Calculated properties

compound; symmetry; case; expt.; theory; remark; result
VRuSi; F-43m; -; -; LDA+SOC; -; "DOS within ~0.2 eV of E_F 1.485 states/eV per atom; Fermi velocity averaged over the Fermi surface 2.275 10⁵ m/s"
TaNbMo2; Fm-3m; on the lattice of TaWMo2; -; DFT (PBEsol); -; "DOS within ~0.2 eV of E_F 0.564 states/eV per atom; Fermi velocity averaged over the Fermi surface 8.398 10⁵ m/s; G_H 101.9 GPa; isotropic Young's modulus in the Voigt–Reuss–Hill (VRH) scheme 271.3 GPa; C11 450.8 GPa; C12 175.8 GPa"
NbTiCN; P4/mmm; -; NbTiCN (alloy, Fm-3m): Young's modulus 460 GPa (sound velocity); DFT (PBEsol); -; "DOS within ~0.2 eV of E_F 0.378 states/eV per atom; Fermi velocity averaged over the Fermi surface 7.229 10⁵ m/s; G_H 210.3 GPa; isotropic Young's modulus in the Voigt–Reuss–Hill (VRH) scheme 513.9 GPa; C11 566.1 GPa; C12 211.6 GPa"
SnNi2Mg; Fm-3m; -; -; WC; -; "DOS within ~0.2 eV of E_F 0.511 states/eV per atom; Fermi velocity averaged over the Fermi surface 6.342 10⁵ m/s"
A15 AuTa3; -; -; -; r2SCAN meta-GGA; -; DOS within ~0.2 eV of E_F 1.362 states/eV per atom
rock-salt tantalum carbide; -; -; plasma energy 7.9 eV (fit to optical phase data); DFT (PBEsol); -; "DOS within ~0.2 eV of E_F 0.311 states/eV per atom; Fermi velocity averaged over the Fermi surface 9.643 10⁵ m/s; Drude plasma energy ħω_p averaged over directions 8.287 eV; (ρλ)_avg over directions 6.964 10⁻¹⁶ Ω m²"
CaZn2Sb2; P-3m1; at 1 GPa; -; DFT (PBE); -; DOS within ~0.2 eV of E_F 0.037 states/eV per atom
A15 V3Ir; Pm-3n; -; -; DFT (PBE); -; DOS within ~0.2 eV of E_F 0.689 states/eV per atom
IrO2; P42/mnm; +1.6% biaxial strain in the (001) plane; -; DFT-LDA; -; "DOS within ~0.2 eV of E_F 0.491 states/eV per atom; strain energy 8.286 meV per atom; average in-plane stress (σ_xx + σ_yy)/2 (tensile > 0) 7.735 GPa"
AlB2-type scandium diboride; -; -; -; DFT (PBE); -; "DOS within ~0.2 eV of E_F 0.309 states/eV per atom; Fermi velocity averaged over the Fermi surface 5.953 10⁵ m/s"
CaPd2P2; I4/mmm; -; -; DFT (PBEsol); -; "DOS within ~0.2 eV of E_F 0.361 states/eV per atom; Drude plasma energy ħω_p averaged over directions 5.069 eV; ab-plane unscreened plasma frequency 4.453 eV; Drude ħω_p (c-axis component) 6.119 eV; (ρλ)_avg over directions 12.99 10⁻¹⁶ Ω m²; in-plane ρλ product 15.96 10⁻¹⁶ Ω m²"
Nb2BAs; P63/mmc; on the lattice of Nb2CAs; -; PW91; -; DOS within ~0.2 eV of E_F 0.282 states/eV per atom
VZrCSi; P4/mmm; on the lattice of HfZrCSi; -; LDA (VWN); -; "DOS within ~0.2 eV of E_F 0.731 states/eV per atom; Fermi velocity averaged over the Fermi surface 2.799 10⁵ m/s; largest atomic spin magnetic moment 0.000 μB"
hexagonal close-packed magnesium; -; -3% biaxial strain in the (0001) plane; -; DFT (PBEsol); -; "DOS within ~0.2 eV of E_F 0.397 states/eV per atom; Fermi velocity averaged over the Fermi surface 9.713 10⁵ m/s; Drude plasma energy ħω_p averaged over directions 7.760 eV; ab-plane unscreened plasma frequency 7.270 eV; Drude ħω_p (c-axis component) 8.656 eV; (ρλ)_avg over directions 9.505 10⁻¹⁶ Ω m²"
B1 hafnium nitride; -; -; HfN (Fm-3m): plasma energy 7.3 eV (film, 295 K, Drude-Lorentz fit to published optical spectra); DFT (PBE); -; "DOS within ~0.2 eV of E_F 0.312 states/eV per atom; Fermi velocity averaged over the Fermi surface 10.64 10⁵ m/s; Drude plasma energy ħω_p averaged over directions 9.157 eV; (ρλ)_avg over directions 6.532 10⁻¹⁶ Ω m²"
PtCuAl; Imm2; on the lattice of NiCuAl; -; DFT (PBEsol); -; "DOS within ~0.2 eV of E_F 0.247 states/eV per atom; Fermi velocity averaged over the Fermi surface 9.481 10⁵ m/s"
BaZn; Pm-3m; -; -; DFT (PBE); -; "DOS within ~0.2 eV of E_F 0.764 states/eV per atom; Fermi velocity averaged over the Fermi surface 6.128 10⁵ m/s"
L1₁-ordered CuPt; -; +1% biaxial strain in the (0001) plane; -; r2SCAN meta-GGA; doubtful; DOS within ~0.2 eV of E_F 0.407 states/eV per atom
MoSi2-type PdTi2; -; -0.75% biaxial strain in the (001) plane; -; DFT (PBEsol); -; "DOS within ~0.2 eV of E_F 0.636 states/eV per atom; Fermi velocity averaged over the Fermi surface 4.137 10⁵ m/s; Drude plasma energy ħω_p averaged over directions 4.546 eV; ab-plane unscreened plasma frequency 4.741 eV; Drude ħω_p (c-axis component) 4.128 eV; (ρλ)_avg over directions 11.05 10⁻¹⁶ Ω m²"
ordered Ti0.5Hf0.5C; I4_1/amd; -; -; DFT (PBE); -; DOS within ~0.2 eV of E_F 0.142 states/eV per atom
MoHfN; P3m1; -; -; r2SCAN meta-GGA; -; "DOS within ~0.2 eV of E_F 0.311 states/eV per atom; Fermi velocity averaged over the Fermi surface 5.802 10⁵ m/s; G_H 127.4 GPa; isotropic Young's modulus in the Voigt–Reuss–Hill (VRH) scheme 324.2 GPa; C11 433.4 GPa; C12 110.5 GPa"
B11 AgTi; -; -; -; revPBE; -; "DOS within ~0.2 eV of E_F 0.454 states/eV per atom; Fermi velocity averaged over the Fermi surface 4.016 10⁵ m/s"
antiperovskite CdNi3N; -; -; -; PBE+rVV10L; -; DOS within ~0.2 eV of E_F 0.685 states/eV per atom
ordered Zr0.5Hf0.5C; P4/mmm; -; -; DFT (PBE); -; "DOS within ~0.2 eV of E_F 0.141 states/eV per atom; Drude plasma energy ħω_p averaged over directions 3.197 eV; ab-plane unscreened plasma frequency 3.169 eV; Drude ħω_p (c-axis component) 3.253 eV; (ρλ)_avg over directions 30.48 10⁻¹⁶ Ω m²; in-plane ρλ product 31.79 10⁻¹⁶ Ω m²"